rock-salt ZnTe (space group Fm-3m)
functional: hybrid DFT (HSE06)
volume: 23.6 Å³ per atom
observed: ZnTe (F-43m): volume 28.22 Å³/atom (diffraction)

ordered Cs0.5Na0.5TaO3 (space group Amm2, No. 38)
functional: DFT-PBEsol
volume: 13.1 Å³ per atom

molybdenum disulfide (MoS2) (space group Pa-3, No. 205), under 2 GPa
functional: rev-vdW-DF2
volume: 17.0 Å³ per atom
observed: MoS2 (R3m) at ambient pressure: volume 17.73 Å³/atom (diffraction)

ordered Pt3Te0.5Se3.5 (space group Cm, No. 8)
functional: r2SCAN+rVV10
volume: 20.5 Å³ per atom

Nb4W2Mo3 (space group P-3m1, No. 164)
functional: BEEF-vdW
volume: 16.9 Å³ per atom

Ba3Co2O6 (space group I4/mmm, No. 139)
functional: DFT (r2SCAN)
volume: 15.0 Å³ per atom

ordered PbSe0.5Te0.5 (space group Fd-3m, No. 227)
functional: MACE-MPA-0 (machine-learned potential)
volume: 32.8 Å³ per atom

TiCrP8 (space group C2, No. 5)
functional: DFT (r2SCAN)
remark: doubtful
volume: 16.4 Å³ per atom

Hf4AlC3 (space group P63/mmc), -0.5% biaxial strain in the (11-20) plane
functional: DFT (r2SCAN)
volume: 14.4 Å³ per atom

Nb3SnS5Se3 (space group P3m1), at 1 GPa
functional: GFN1-xTB (tight binding)
remark: doubtful: it relaxed to a cell whose proportions differ from the given one's by over 8%
volume: 16.8 Å³ per atom

AuSbTe (space group C2/c, No. 15)
functional: hybrid DFT (HSE06)
volume: 28.3 Å³ per atom

CrPtF6 (space group P-1), spins ferromagnetic
functional: DFT-PBEsol
volume: 12.3 Å³ per atom

TiV3In2B2 (space group P3m1, No. 156)
functional: DFT (r2SCAN)
volume: 14.5 Å³ per atom

MoPd5Te (space group P4/mmm, No. 123)
functional: DFT-PBEsol
volume: 16.8 Å³ per atom

W2NiAl3 (space group R-3m, No. 166)
functional: DFT-PBEsol
volume: 13.6 Å³ per atom

InB3P3As (space group Cm, No. 8), under 6 GPa
functional: DFT-PBEsol
volume: 14.4 Å³ per atom

Cd2In3MnS8 (space group R-3m, No. 166)
functional: SevenNet-l3i5 (machine-learned potential)
volume: 23.0 Å³ per atom

Nb3MoAl2B2 (space group P3m1, No. 156)
functional: HISS
volume: 14.5 Å³ per atom

FeRh2In (space group Fm-3m, No. 225)
functional: DFT-PBEsol
volume: 14.6 Å³ per atom

In4AlN2As3 (space group Cm)
functional: DFT (r2SCAN)
volume: 21.9 Å³ per atom

Mo3CAs (space group Cmcm)
functional: DFT (r2SCAN)
volume: 13.6 Å³ per atom

C40 titanium disilicide, under 4.5 GPa
functional: CHGNet 0.3.0 (machine-learned potential)
volume: 13.7 Å³ per atom
observed: TiSi2 (Fddd) at ambient pressure: volume 14.14 Å³/atom (diffraction)

MnTaMoIr (space group P42/mmc)
functional: rVV10
volume: 15.6 Å³ per atom

Pt3SeS3Te2 (space group P3m1, No. 156)
functional: rev-vdW-DF2
volume: 20.5 Å³ per atom

COTe (space group R3m, No. 160)
functional: HSE06+D3
volume: 30.2 Å³ per atom

MoPd4Ag (space group Pmmm, No. 47), (010)-plane biaxial strain: -1.2%
functional: optPBE-vdW
volume: 15.6 Å³ per atom

C2Cl16Si6 (space group P-1, No. 2)
functional: rVV10
volume: 24.1 Å³ per atom

ordered Ba0.5Sr0.5AgAuSnSe4 (space group P2, No. 3), (001)-plane biaxial strain: +1%
functional: PET-MAD-S 1.6 (machine-learned potential)
volume: 28.3 Å³ per atom

CsK2RhO2 (space group I4/mmm, No. 139), (001)-plane biaxial strain: +3%
functional: hybrid DFT (HSE06)
volume: 25.0 Å³ per atom

ScAg5As (space group P4/mmm), -1% biaxial strain in the (001) plane
functional: r2SCAN+SOC
volume: 19.1 Å³ per atom

WPtGe (space group Pnma)
functional: r2SCAN+SOC
remark: doubtful: the cell's symmetry or starting geometry may have kept it from a lower structure
volume: 15.2 Å³ per atom

CrIr3 (space group Pm-3m), +1.5% uniaxial strain along [111]
functional: PET-OMat-S (machine-learned potential)
volume: 14.0 Å³ per atom